Calculated properties

## ordered Hg₀.₂₅Zn₀.₇₅Te₀.₂₅Se₀.₇₅ (Pm)
PET-MAD-S 1.6 (machine-learned potential) results
volume per atom: 25.7 Å³ per atom

## Pd₃ScAl₂ (P4/mmm)
PET-OMAD-S (machine-learned potential) results
bulk modulus B: 137 GPa

## CuAgSb (F4̄3m), (001) in-plane biaxial strain of -4.5%, no out-of-plane cell relaxation
BEEF-vdW results
frequency of the lowest Γ-point optical mode (negative values denote imaginary frequencies): 112.2 cm⁻¹

## Cd₂PbSnSeTe₃ (Pm)
SevenNet-l3i5 (machine-learned potential) results
heat of formation: -0.38 eV per atom

## In₂AlCo₅ (I4/mmm)
DFT (r2SCAN) results
density of electronic states g(E) within roughly 0.4 eV on either side of the Fermi level: 0.646 states/eV per atom
spin polarisation near the Fermi level: -39.03 %
frequency of the highest optical mode at Γ in the computed cell: 301.7 cm⁻¹
largest on-site spin moment: 2.187 μB

## α-MoB₂ (P6/mmm)
rev-vdW-DF2+SOC results
calculated bandgap: 0.00 eV
experiment: band gap 0 eV (hexagonal, metallic, no gap)

## Na₂Ca₂SeTeF₂ (P4mm)
vdW-DF3-opt2 results
heat of formation: -2.30 eV per atom

## ZnSb₂ (Pna2₁)
AM05 results
calculated E_g^dir: 0.705 eV

## ordered Hg₀.₄Zn₀.₆S₀.₂Se₀.₈ (R3m)
DFT (PBEsol) results
remark: without LO-TO splitting
top zone-centre optical mode: 311 cm⁻¹

## Ge₂Ga₂Se₅ (R3m)
rVV10 results
frequency of the lowest Γ-point optical mode (negative values denote imaginary frequencies): -52.67 cm⁻¹

## SrSi2-type BaSi₂, uniaxial strain ∥ [001]: +1.5%, transverse dimensions constant
evGW0@r²SCAN results
remark: doubtful
calculated E_g^dir: 0.321 eV
experiment: BaSi2 (Pnma): smallest direct gap 1.39 eV (film, 500 nm, 295 K, direct absorption edge from photocurrent spectrum)

## ordered Cs₀.₅Rb₀.₅LiTe (P4mm)
hybrid DFT (HSE06) results
conduction-band effective mass: 0.26 m_0

## ScTaO4 (I-4m2), -0.75% uniaxial strain along [001]
DFT (PBEsol) results
volume per atom: 13.1 Å³ per atom

## MoTa₃N₄ (P6̄m2)
PET-OMAD-S (machine-learned potential) results
frequency of the lowest Γ-point optical mode (negative values denote imaginary frequencies): 142.7 cm⁻¹

## La₂H₂ClI₃ (P3m1), fixed Y₂H₂ClI₃ cell
HSE06+D3 results
frequency of the lowest Γ-point optical mode (negative values denote imaginary frequencies): 14.61 cm⁻¹

## ordered Cs₀.₄Li₀.₆I (C2/m)
DFT (PBEsol) results
v_t (polycrystal): 1.216 km s⁻¹
elastic Debye temperature θ_D: 120.9 K

## InCoSc₂ (Cmmm)
DFT (PBEsol) results
ρ: 6.006 g/cm3
nearest-neighbor distance averaged over all atoms: 2.784 Å

## CaAl2Ge2 (P-3m1), on the lattice of YAl2Ge2
hybrid DFT (HSE06) results
remark: without LO-TO splitting
top zone-centre optical mode: 317 cm⁻¹

## InAl₂As₂Bi (Pm)
DFT-LDA results
volume per atom: 26.5 Å³ per atom

## PbHf₂GeO₈ (Cmm2), fixed Hf₂SnGeO₈ cell
HSE03 results
calculated E_g^dir: 3.037 eV

## TaPt (Cmcm)
DFT (PBEsol) results
volume per atom: 16.3 Å³ per atom

## Sn₃In₅Ni₄ (P4̄3m)
hybrid DFT (HSE06) results
remark: doubtful: the k-mesh, or the interpolation on it, may be too coarse
density of electronic states g(E) within roughly 0.4 eV on either side of the Fermi level: 0.361 states/eV per atom

## MgHfCoGa (F-43m)
DFT (PBEsol) results
C44: 73.19 GPa
Poisson's ratio (Voigt–Reuss–Hill average): 0.327
longitudinal sound speed in the polycrystalline material: 4.569 km s⁻¹
v_t (polycrystal): 2.316 km s⁻¹
elastic Debye temperature θ_D: 310.1 K

## Ge₃SeTe₂ (P3m1), (0001) in-plane biaxial strain of +2.4%, no out-of-plane cell relaxation
DFT (r2SCAN) results
energy difference ΔE with respect to the unstrained lattice: 10.64 meV atom⁻¹
mean biaxial stress (tension positive): 2.539 GPa

## ordered In₀.₅Ga₀.₅SeI (Cm)
PET-OMat-S+D3(BJ) (machine-learned potential) results
volume per atom: 32.6 Å³ per atom

## Ni₂Co₃Ru (P3m1)
LAK results
remark: doubtful: it includes the strain energy of another functional's geometry
heat of formation: 0.10 eV per atom

## IrRhAl2 (Cmme)
BEEF-vdW results
remark: without LO-TO splitting
top zone-centre optical mode: 400 cm⁻¹

## ordered Mg₀.₄Zn₀.₆S (R3m), strained +3.38% in shear between [11̄00] and [112̄0]
PBEsol+D3 results
calculated E_g^dir: 2.479 eV

## BaZnAg3 (I4mm)
HISS results
remark: without LO-TO splitting
top zone-centre optical mode: 148 cm⁻¹

## PdGeS₄ (P2/m), at a pressure of 2 GPa
optPBE-vdW results
volume per atom: 19.5 Å³ per atom

## Ta₂Hf (P6̄m2)
DFT (r2SCAN) results
heat of formation: 0.25 eV per atom

## P₂Te₂S (R3̄m)
rVV10 results
C33: 45.24 GPa
C44: 15.27 GPa
Poisson's ratio (Voigt–Reuss–Hill average): 0.243
longitudinal sound speed in the polycrystalline material: 3.917 km s⁻¹
v_t (polycrystal): 2.282 km s⁻¹
elastic Debye temperature θ_D: 259.7 K